| Formula | Space group | System | measured | Method | Result |
|---|---|---|---|---|---|
| ordered K<sub>0.5</sub>Na<sub>0.5</sub>YZrO<sub>4</sub> | P-42<sub>1</sub>m, tetragonal | - | - | r2SCAN meta-GGA | bulk modulus K 95 GPa |
| ScZrRuCu | P4/nmm, tetragonal | compare: mixture | - | DFT-LDA | V<sub>0</sub> (LDA) 16.15 Å3/atom; formation energy in the local density approximation -0.410 eV/atom |
| NaBeSb | P63/mmc | (11-24) surface | - | r²SCAN+rVV10 | surface energy per unit area 0.72 J m⁻² |
| Ag2HgSnTe2Se2 | C2 | (100) surface | - | the study of adsorption in HSE06+D4 (starting from r²SCAN+rVV10's structures) | S adsorption energy (HSE06+D4) 0.87 eV |
| PbLaBi10OSe8 | Cm | - | - | r²SCAN+rVV10 | enthalpy of formation -0.62 eV/atom |
| Ti3O | P-31c | - | - | r²SCAN+rVV10 | enthalpy of formation -1.56 eV/atom |
| KMnSiO2F4 | P-1 | - | - | r²SCAN+U | mass density 2.71 g/cm3; E<sub>compound</sub> − E<sub>competing</sub> phases 79 meV/atom |
| Ca2MnWO6 | P21/c | - | - | r²SCAN+U | computed smallest direct gap 2.27 eV |
| Mn<sub>2</sub>Ti<sub>2</sub>F<sub>15</sub> | P2<sub>1</sub>, monoclinic | - | - | r²SCAN+U+rVV10 | E<sub>compound</sub> − E<sub>competing</sub> phases 26 meV/atom |
| CaY2S2F4 | I4/mmm | - | - | r2SCAN meta-GGA | enthalpy of formation -3.65 eV/atom |
| tetragonal perovskite TiSnO<sub>3</sub> | - | - | TiSnO3 (R-3): bulk modulus = 23 GPa (synchrotron powder diffraction in a diamond anvil cell to 19 GPa) | r2SCAN meta-GGA | bulk modulus K 75 GPa |
| Sc12Zr3N16 | Im-3m | - | - | r2SCAN meta-GGA | mass density 4.67 g/cm3; crystal binding energy relative to isolated atoms 6.64 eV/atom |
| ordered Mg<sub>0.4</sub>Cd<sub>0.2</sub>Zn<sub>0.4</sub>Te | I-4m2, tetragonal | - | - | r²SCAN+rVV10 | mass density 4.91 g/cm3; E<sub>compound</sub> − E<sub>competing</sub> phases 15 meV/atom; crystal binding energy relative to isolated atoms 2.80 eV/atom |
| Cu2Ga2Te3Se | C2 | - | - | HSE06 hybrid DFT | computed VBM–CBM gap 1.34 eV |
| BiZn6IO12 | R-3 | (11-20) surface | - | HSE06, as a correction to r²SCAN+rVV10 | HSE06 depth of the valence band maximum below the vacuum level 7.65 eV; HSE06 electron affinity 5.09 eV |
| InSeCl | P21/c | Zn on In's site | - | r²SCAN+rVV10 | room-temperature linewidth of the acceptor emission band 0.47 eV |
| LiGdHg7Cd7Te8Se8 | P1 | - | - | r²SCAN+rVV10 | V/N 31.0 Å3/atom |
| Co<sub>4</sub>P<sub>3</sub>S | Pm, monoclinic | - | - | r²SCAN+rVV10 | V/N 11.6 Å3/atom |
| CuIn<sub>4</sub>SbF<sub>20</sub> | P-1, triclinic | - | - | HSE06+D3 | computed smallest direct gap 3.20 eV; computed band-gap energy (incl. SOC) 3.19 eV; mass density 4.48 g/cm3; E<sub>compound</sub> − E<sub>competing</sub> phases 13 meV/atom |
| Li4CdGe2TeS6 | Cc | - | - | the study of doping limits (r²SCAN+rVV10, against HSE06's band edges) | p-type dopability limit above the valence band edge 1.26 eV; n-type dopability limit below the conduction-band minimum (CBM) 1.51 eV; lesser of the p-type doping limit above E<sub>V</sub> and the n-type doping limit below E<sub>C</sub> 1.26 eV |
| KBi<sub>3</sub>O<sub>5</sub> | Pc, monoclinic | - | - | DFT (PBEsol) | magnetic moment per atom 0.00 μB per atom |
| K<sub>3</sub>Ca<sub>12</sub>Bi<sub>4</sub>Se<sub>3</sub>Br<sub>9</sub> | Pm-3n, cubic | (110) surface plane | - | r2SCAN meta-GGA | surface energy per unit area 0.44 J m⁻² |
| quaternary Heusler MnFeCoSi | - | - | - | r2SCAN meta-GGA | mass density 7.64 g/cm3; E<sub>compound</sub> − E<sub>competing</sub> phases 71 meV/atom; crystal binding energy relative to isolated atoms 4.62 eV/atom; density of states at the Fermi energy 0.31 per eV per atom |
| β′-As<sub>2</sub>Te<sub>3</sub> | - | - | As2Te3 (C2/m): band gap = 1.0 eV (298 K) | HSE06 hybrid DFT | computed VBM–CBM gap 0.62 eV |